Calculations on ordered MgS0.2Se0.8 [Immm, no. 71] with PET-OMat-S (machine-learned potential) yield a wavenumber of the lowest-lying optical phonon at the Brillouin zone centre (negative if imaginary) of 86.94 1/cm, an orientation-averaged phonon thermal conductivity at room temperature of 4.860 W/(m·K) and a direction-averaged lattice contribution to the thermal conductivity at room temperature with every element isotopically pure of 4.916 W/(m·K).
Calculations on Sc6O [P-31m, no. 162] (at 0.5 GPa) with DFT (PBEsol) yield a wavenumber of the lowest-lying optical phonon at the Brillouin zone centre (negative if imaginary) of 153.7 1/cm.
With HSE06 hybrid DFT, we obtain for ordered Cd0.8Hg0.2Se0.4Te0.6 [Imm2, no. 44] a wavenumber of the lowest-lying optical phonon at the Brillouin zone centre (negative if imaginary) of 23.94 1/cm.
Calculations on ordered In0.5Ga0.5As0.25P0.5Sb0.25 [P2, no. 3] (+2% biaxial strain in the (100) plane, other dimensions held) with r2SCAN meta-GGA yield a wavenumber of the lowest-lying optical phonon at the Brillouin zone centre (negative if imaginary) of 60.67 1/cm.
With r2SCAN meta-GGA, we obtain for ZrNi2Cu3 [P6/mmm, no. 191] a wavenumber of the lowest-lying optical phonon at the Brillouin zone centre (negative if imaginary) of 55.19 1/cm.
With DFT (PBEsol), we obtain for LaYCu2 [Amm2, no. 38] a wavenumber of the lowest-lying optical phonon at the Brillouin zone centre (negative if imaginary) of 91.02 1/cm, an electron-phonon coupling parameter of 0.673 and an electron mean free path λ (300 K) of 2.743 nm.
Calculations on ordered Ta4Al0.5Ga0.5Ge [P422, no. 89] (+2.4% biaxial strain in the (001) plane, other dimensions held) with DFT (PBEsol) yield a wavenumber of the lowest-lying optical phonon at the Brillouin zone centre (negative if imaginary) of 84.09 1/cm.
Calculations on InGa6As4Sb3 [Cm, no. 8] with MACE-MPA-0 (machine-learned potential) yield a wavenumber of the lowest-lying optical phonon at the Brillouin zone centre (negative if imaginary) of 41.55 1/cm.
With HSE06 hybrid DFT, we obtain for GdCuMnGe2 [I-4m2, no. 119] (-3.6% biaxial strain in the (100) plane) a wavenumber of the lowest-lying optical phonon at the Brillouin zone centre (negative if imaginary) of 87.26 1/cm.
Calculations on MgZrIrTl [F-43m, no. 216] with r2SCAN meta-GGA yield a wavenumber of the lowest-lying optical phonon at the Brillouin zone centre (negative if imaginary) of 116.0 1/cm, an orientation-averaged phonon thermal conductivity at room temperature of 3.283 W/(m·K) and a direction-averaged lattice contribution to the thermal conductivity at room temperature with every element isotopically pure of 3.297 W/(m·K).
Calculations on SrAg2PbCl6 [R-3, no. 148] (+0.75% uniaxial strain along [1-100]) with r2SCAN meta-GGA yield a wavenumber of the lowest-lying optical phonon at the Brillouin zone centre (negative if imaginary) of 37.05 1/cm.
Calculations on FePt2Ni [P4/mmm] (-1.5% uniaxial strain along [001]) with EAM (force field) yield a wavenumber of the lowest-lying optical phonon at the Brillouin zone centre (negative if imaginary) of 102.1 1/cm.
With rVV10, we obtain for ClF [P21/c] (at 6 GPa) a wavenumber of the lowest-lying optical phonon at the Brillouin zone centre (negative if imaginary) of 88.07 1/cm.
Calculations on LiZnBO3 [P-1, no. 2] with DFT (PBEsol) yield a wavenumber of the lowest-lying optical phonon at the Brillouin zone centre (negative if imaginary) of 73.30 1/cm, a one-third of the trace of the high-frequency dielectric tensor of 3.118 and an orientationally averaged refractive index in the long-wavelength limit of 1.766.
With DFT (PBEsol), we obtain for Na3Ag3Sb2 [R-3m, no. 166] (-1% uniaxial strain along [0001]) a wavenumber of the lowest-lying optical phonon at the Brillouin zone centre (negative if imaginary) of 43.72 1/cm.
Calculations on ordered Si0.5Ge0.25Sn0.25 [Cm, no. 8] (-1% uniaxial strain along [010]) with r2SCAN meta-GGA yield a wavenumber of the lowest-lying optical phonon at the Brillouin zone centre (negative if imaginary) of 29.77 1/cm.
Calculations on ordered Sc0.6Al0.4N [R-3m, no. 166] (+3% biaxial strain in the (0001) plane) with DFT (PBEsol) yield a wavenumber of the lowest-lying optical phonon at the Brillouin zone centre (negative if imaginary) of 114.7 1/cm.
Calculations on SrZrN2 [P4/nmm, no. 129] (on the lattice of SrTiN2) with r2SCAN meta-GGA yield a wavenumber of the lowest-lying optical phonon at the Brillouin zone centre (negative if imaginary) of 117.7 1/cm.
Calculations on Zr3SnO [Pm-3m, no. 221] with HISS yield a wavenumber of the lowest-lying optical phonon at the Brillouin zone centre (negative if imaginary) of 76.56 1/cm.
Calculations on CaAgP [P63/mmc, no. 194] with DFT (PBEsol) yield a wavenumber of the lowest-lying optical phonon at the Brillouin zone centre (negative if imaginary) of 28.54 1/cm.
Calculations on LuPd2Sn [Fm-3m, no. 225] with r2SCAN meta-GGA yield a wavenumber of the lowest-lying optical phonon at the Brillouin zone centre (negative if imaginary) of 73.52 1/cm, an electron-phonon coupling parameter of 0.842 and an electron mean free path λ (300 K) of 4.216 nm. Experiment gives it an electron–phonon coupling constant of 0.58 (polycrystal, by McMillan's formula, inverted McMillan formula from Tc and the Debye temperature).
With DFT (PBEsol), we obtain for Hf2Zr2Al3 [P6/mmm, no. 191] a wavenumber of the lowest-lying optical phonon at the Brillouin zone centre (negative if imaginary) of 97.62 1/cm, an e-ph resistivity at room temperature (I ∥ ab) of 33.78 μΩ cm, a phonon contribution to the c-axis resistivity at room temperature of 21.03 μΩ cm, an electron-phonon coupling parameter of 0.332 and an electron mean free path λ (300 K) of 6.201 nm.
With HSEsol, we obtain for CsAuS3 [C2/c, no. 15] a wavenumber of the lowest-lying optical phonon at the Brillouin zone centre (negative if imaginary) of 22.54 1/cm.
With PET-OMat-S (machine-learned potential), we obtain for W2MoC3 [Cm] a wavenumber of the lowest-lying optical phonon at the Brillouin zone centre (negative if imaginary) of 180.8 1/cm.